Calculated properties

RbLi4La (space group P6/mmm), -3% uniaxial strain along [0001] by MACE-MPA-0 (machine-learned potential) => V/N 36 Å3/atom
CZTS (space group I-4, tetragonal), +0.8% uniaxial strain along [001] by GGA-PBE => V/N 20 Å3/atom [experiment: unstrained Cu2ZnSnS4 (I-4): volume 20.02 Å³/atom (293 K, diffraction)]
Sc3FeSi3 (space group Pnma, orthorhombic) by GGA-PBE => V/N 17 Å3/atom
CoPd3Ni2Si3 (space group I-4m2, tetragonal), at 12 GPa by GGA-PBEsol => V/N 13 Å3/atom